First-principles data

Crystal; Space group; Case; Theory; Remark; Result; observed
CrPd9Au2; P4/mmm; Ag_Au defect, on 1 of 4 sublattice sites; PBEsol; not the ground state; "density of states within about 0.4 eV of the Fermi level 1.199 states/eV per atom; spin polarisation near the Fermi level 20.58 %; net spin moment of the cell 5.828 μB; largest spin moment on one atom 2.675 μB"; -
Nb3Ag2; I4/mmm; -; HSE06; -; computed band gap 0.0 eV; -
AuAl; P4/nmm; (110) surface, 10.0 Å film; vdW-DF-cx; doubtful: it includes the strain energy of another functional's geometry; surface energy 0.9 J/m2; -
Nb5Te4; I4/m; (101) face, 10.3 Å thick layer; LDA; -; work function 4.2 eV; -
Bi2Si2O7; C2/m; Sn_Si defect, on 1 of 6 sublattice sites; SCAN; -; "computed widest gap near the Fermi level 2.392 eV; computed gap between filled and empty levels 2.392 eV"; -
AuSn5P4; I4/mmm; (110) face, 11.1 Å thick layer; HSE06; -; work function 4.5 eV; -
Rh4CoNi5; C2/m; (100) face, 6.4 Å thick layer; HSE06; -; work function 4.3 eV; -
ordered AlP0.8Sb0.2; I-4; (100) face, 17.7 Å thick layer; HISS+SOC; -; computed band gap 1.5 eV; -
HfZr3N4; P-6m2; neutral Hf-on-Zr antisite (site 2 of 2), 32-atom cell; LDA; -; density of states within about 0.4 eV of the Fermi level 0.265 states/eV per atom; -
Ca2IrInN; P4/mmm; C substituting for N, 1 in 6; HSE06; -; substitution energy 0.6 eV; -
YScCS; P63mc; -; HSE06; -; "computed widest gap near the Fermi level 0.599 eV; computed gap between filled and empty levels 0.599 eV"; -
ZrPtAl; P-62c; Xe_i^× defect, vs. pure elements, 36 atoms/cell; r²SCAN+SOC; doubtful: it includes the strain energy of another functional's geometry; formation energy 11.0 eV; -
CrPt3; P63/mmc; -; PBEsol; -; net magnetic moment 0.6 μB/atom; Cr0.25Pt0.75 (Pm-3m): saturation moment per atom = 0.63 μB (spontaneous magnetization)
TaSe4; C2/c; Se_Ta^× defect, in the selenium-rich limit, using a cell of 30 atoms; PBEsol; -; formation energy 2.0 eV; -
Cs2Al2P2O9; P-1; -; HSE06; -; "computed widest gap near the Fermi level 6.828 eV; computed gap between filled and empty levels 6.828 eV"; -
LiLuS2; I41/amd; -; r²SCAN+D3(BJ); -; mean electron effective mass 0.35 m_e; -
Hf2PdNiSi4; Pm; Pd_Si^× defect (site 3 of 4), vs. pure elements, 32 atoms/cell; HSE06; doubtful: it includes the strain energy of another functional's geometry; formation energy 0.2 eV; -
WB4; P63/mmc; -; PBEsol; -; density of states within about 0.2 eV of the Fermi level 0.106 states/eV per atom; -
Ga7AlN6P2; P3m1; neutral P vacancy (next to 4 Ga), 48-atom cell; r2SCAN; -; density of states within about 0.4 eV of the Fermi level 0.083 states/eV per atom; -
K2MgSnTe4; I-42m; -; HLE17; -; mean electron effective mass 0.50 m_e; -
VNbO4; C2/c; (110) face, 8.8 Å thick layer; r2SCAN; -; surface energy 1.2 J/m2; -
MgZrIrIn; F-43m; (110) surface, 9.3 Å film; SCAN+rVV10; -; work function 3.9 eV; -
Mg5Zn; P4/mmm; (110) face, 6.7 Å thick layer; LDA; -; density of states within about 0.2 eV of the Fermi level 0.480 states/eV per atom; -
Ga2AsBi; I-42d; -; r2SCAN; -; volume 27 Å³/atom; -